First-principles data

formula	symmetry	functional	V/N [Å^3/atom]	observed
Na7LiO4	P-43m	DFT-PBE	13.9	-
t-tellurium	-	r²SCAN+D3(BJ)-ATM	34.8	volume 34.00 Å³/atom (diffraction)
CdO (cadmium monoxide)	F-43m, #216	WC	16.3	CdO (Fm-3m): volume 12.94 Å³/atom (diffraction)
Pb2ZrTiO6 (lead zirconate titanate 50/50)	P4mm, #99	DFT-PBE	14.3	-
Si4C3Sn	P3m1, #156	DFT-PBE	13.5	-
Ni2PtPd3Si3	Amm2, #38	DFT-r2SCAN	13.4	-
Al (aluminium)	-	DFT-r2SCAN	15.9	volume 16.60 Å³/atom (diffraction)
Nb3W5	Im-3m, #229	DFT-PBEsol	16.3	-